Simulation summary

KBiTiO4 (P21/c) | r2SCAN+rVV10 | ρ_calc 6.00 g cm⁻³ | signed distance to the hull of all other phases (positive above) -2 meV atom⁻¹ | cohesion energy 5.21 eV per atom
Li3Mn4O8 (P43212) | r2SCAN+U | ρ_calc 4.23 g cm⁻³ | signed distance to the hull of all other phases (positive above) 64 meV atom⁻¹
Re10OsC3N2 (P3m1) | r2SCAN meta-GGA | magnetic moment per atom 0.0 μB per atom
K2TaNbO4 (Pmma) | r2SCAN+rVV10 | modulus of rigidity 104 GPa | elastic modulus (E) 257 GPa
paraelectric BaAl2O4, substitutional N on the O site | the study of a defect in DD-RSH-CAM (with r2SCAN's lattice and size correction) | DD-RSH-CAM donor ionization energy 4.75 eV | defect acceptor ionization energy EA − EV from DD-RSH-CAM 4.55 eV | distance of the deepest charge transition level from the closer band edge, calculated with DD-RSH-CAM 3.30 eV
Rb5NaAl3O3(BO3)3 (P1) | HSE06 hybrid DFT | calculated minimum direct band gap 4.90 eV
La2GaAlO6 (C2/m) | r2SCAN+U | ρ_calc 6.89 g cm⁻³
Be2PN3 (Imm2) | r2SCAN+rVV10 | average volume per atom 8 Å³/atom
Zr5Cu16Zn3 (P-43m), (110)-oriented surface | r2SCAN meta-GGA | surface formation energy 1.7 J/m^2
CaGa (Pnma) | r2SCAN meta-GGA | ρ_calc 3.49 g cm⁻³ | signed distance to the hull of all other phases (positive above) 1 meV atom⁻¹ | cohesion energy 3.00 eV per atom | density of states at the Fermi energy 0.55 per eV per atom
Ti2FeIn2 (I4/mmm) | r2SCAN meta-GGA | heat of formation -0.1 eV per atom
Rb2In4Se7 (P31c), (10-13) surface | r2SCAN+rVV10 (remark: may be polar) | surface formation energy 0.3 J/m^2
umangite (Cu3Se2) | r2SCAN meta-GGA | heat of formation -0.2 eV per atom [experimental value: formation enthalpy -96.8 kJ/mol (298.15 K, mean of direct synthesis calorimetry and electrochemical cell results)]
PdIn2I8 (C2/m) | DD-r2SCANH with spin-orbit coupling | minimum direct energy gap less the fundamental gap with the dielectric-dependent hybrid DD-r²SCANH 0.25 eV
Ni21B20 (C2/m) | r2SCAN meta-GGA | average volume per atom 8 Å³/atom
Ba31CaTi7SiN32 (P1), (10-1)-oriented surface | r2SCAN meta-GGA (remark: may be polar) | surface formation energy 0.7 J/m^2
Na3Be2ZnP3 (Cmcm), (001)-oriented surface | r2SCAN meta-GGA | E_vac − E_VBM 1.8 eV
Li4MgSiTe4I2 (C222) | r2SCAN+rVV10 | average volume per atom 31 Å³/atom
K2Ni9In2Sn5 (P-3m1) | r2SCAN+rVV10 | modulus of rigidity 26 GPa | elastic modulus (E) 68 GPa
NaSr3AlSb2Se2 (P2/m), neutral Se vacancy | r2SCAN meta-GGA | M_tot(with vacancy) − M_tot(pristine) 0.00 Bohr magnetons
Cs4InGa3Se8 (Cc) | r2SCAN meta-GGA | magnetic moment per atom 0.0 μB per atom
Ba5Ho8Mn4O21 (I4/m) | r2SCAN+U (remark: 4f moments left out) | magnetic moment per atom 0.0 μB per atom
CaCdGe2N4 (I-4) | HSE06 hybrid DFT | calculated minimum direct band gap 2.69 eV | bandgap calculated with spin–orbit coupling (SOC) 2.69 eV
CaYSiO3N (Pnma) | r2SCAN meta-GGA | bulk modulus K 100 GPa
SrCu2GeS4 (P3121) | r2SCAN meta-GGA | ρ_calc 4.17 g cm⁻³ | signed distance to the hull of all other phases (positive above) -9 meV atom⁻¹ | cohesion energy 4.10 eV per atom [experimental value: SrCu2GeS4 (trigonal): density 4.12 g/cm³ (from lattice parameters, X-ray)]
MgSiN (P-3m1) | HSE06 hybrid DFT | calculated VBM–CBM gap 0.0 eV
CaCu5-type LaNi5 (P6/mmm) | r2SCAN meta-GGA | average volume per atom 14 Å³/atom [experimental value: volume 14.46 Å³/atom (diffraction)]
ordered CuSe0.5S0.5 (Pna21) | r2SCAN meta-GGA | magnetic moment per atom 0.0 μB per atom
wolframite InTaO4 (P2/c) | r2SCAN meta-GGA | high-frequency relative permittivity 4.49 | lowest optical phonon frequency at Γ 108 1/cm | highest zone-centre phonon wavenumber with the longitudinal-optical (LO) correction 820 1/cm
BaSc4Ru3Ge (P4/nmm) | r2SCAN meta-GGA | modulus of rigidity 36 GPa | elastic modulus (E) 93 GPa
Sc3Cu5 (P4/mmm), (111)-oriented surface | r2SCAN meta-GGA | surface formation energy 1.5 J/m^2
TaMoC2 (P63/mmc) | r2SCAN meta-GGA | ρ_calc 11.39 g cm⁻³ | signed distance to the hull of all other phases (positive above) 227 meV atom⁻¹ | cohesion energy 7.40 eV per atom | density of states at the Fermi energy 0.46 per eV per atom